| crystal | space group | case | functional | volume per atom [Å³/atom] | observed |
|---|---|---|---|---|---|
| C16H30Si2 | P-1 | at 1.5 GPa | r²SCAN+D3(BJ) | 8.0 | C16H30Si2 (P-1) at ambient pressure: volume 9.78 Å³/atom (178 K, diffraction) |